First-principles data

| Crystal | Space group | System | Functional | Remark | Result | measured |
|---|---|---|---|---|---|---|
| lanthanum orthoferrite | Imma | (001) biaxial strain, ε = +1.6% | HSE | - | V/N 12.4 Å³ per atom | unstrained LaFeO3 (Pnma): volume 12.14 Å³/atom (275 K, diffraction) |
| Cu3I2ClBr6 | C2/m | - | GGA-PBEsol | - | V/N 26.1 Å³ per atom | - |
| Hf6CoGa2 | P-62m | at 4 GPa | GGA-PBEsol | - | optical reflectance for 589 nm light 51.45 %; optical constant n at 589 nm 3.511; extinction coefficient κ (λ = 589 nm) 2.929; optical constant n at 193 nm 1.633; extinction coefficient κ (λ = 193 nm) 2.183 | - |
| Rb3ScF6 | Fm-3m | - | rSCAN | - | V/N 19.6 Å³ per atom | - |
| ScMn2Ge4 | I4/mmm | - | MACE-MPA-0 (machine-learned potential) | doubtful: the cell is unstable against strain in DFT | bulk modulus K 79 GPa | - |
| Cs3SbBr6 | Fm-3m | - | GGA-PBEsol | - | enthalpy of formation -1.45 eV/atom | - |
| C2Cl4 | P21/c | at 2 GPa | B1WC | - | computed smallest direct gap 4.685 eV | - |
| HfSTe | F-43m | - | GGA-PBEsol | - | vL (polycrystal) 3.045 km s⁻¹; speed of sound (shear waves, polycrystal) 1.662 km s⁻¹; elastic-constant Debye temperature TD 184.6 K | - |
| BiSbO4 | I41/amd | - | LDA | - | directionally averaged hole effective mass (harmonic mean) 0.677 m₀ | - |
| TaMo2O8 | C2/m | - | v2-sregTM | - | density of states within about 0.4 eV of the Fermi energy 0.238 states/eV per atom | - |
| Ti3Pt | Cmcm | - | GGA-PBEsol | - | softest optical mode frequency at q = 0 (negative if unstable) 63.87 cm-1 | - |
| ordered MnRu2Sb0.25As0.75 | Pm-3m | under uniaxial strain of -2.25% in the [001] direction | BEEF-vdW | - | net magnetic moment μ 1.00 μ_B/atom | - |
| La2SiO2 | I4/mmm | - | HSE | without LO-TO splitting | top zone-centre optical mode 473 cm-1 | - |
| Ba2MgAgAl4 | C2/m | under uniaxial strain of +0.8% in the [010] direction | HSE | - | V/N 28.7 Å³ per atom | - |
| Y2TiIrSi2 | P-4m2 | - | WC | - | net magnetic moment μ 0.05 μ_B/atom | - |
| C8O4Se2 | Pnnm | at 2 GPa | HSE06+D3 | - | computed Eg 1.98 eV | - |
| PbBi2S4 | Cmcm | - | r²SCAN | doubtful | extinction coefficient κ (λ = 589 nm) 0.874 | - |
| NiAs-type PtSn | P63/mmc | - | MS0 | - | enthalpy of formation -0.68 eV/atom | formation enthalpy -117 kJ/mol (give or take 0.022, at 298 K, by direct calorimetry) |
| C22H14N2 | P21/c | at 1.5 GPa | r2SCAN+D3(BJ) | - | (V − V0)/V0 -7.495 % | - |
| CaCuO2 | P21/m | at 6 GPa | GGA-PBEsol | - | density of states within about 0.2 eV of the Fermi energy 0.250 states/eV per atom | - |
| Sr4AuZn3 | Pmm2 | -3% biaxial strain in (001), no Poisson relaxation | AM05 | - | density of states within about 0.2 eV of the Fermi energy 0.752 states/eV per atom | - |
| NbSI2 | C2 | - | rev-vdW-DF2 | - | CBM effective mass 0.51 m₀ | - |
| Pd2BiTe | P-6m2 | uniaxially strained by +2.4% along [1-100], zero transverse strain | LDA | - | density of states within about 0.2 eV of the Fermi energy 0.541 states/eV per atom; ⟨vF⟩ 5.632 10⁵ m/s | - |
| Pd3InSn2 | P-6m2 | at 4 GPa | PET-OMat-S (machine-learned potential) | - | V/N 20.2 Å³ per atom | - |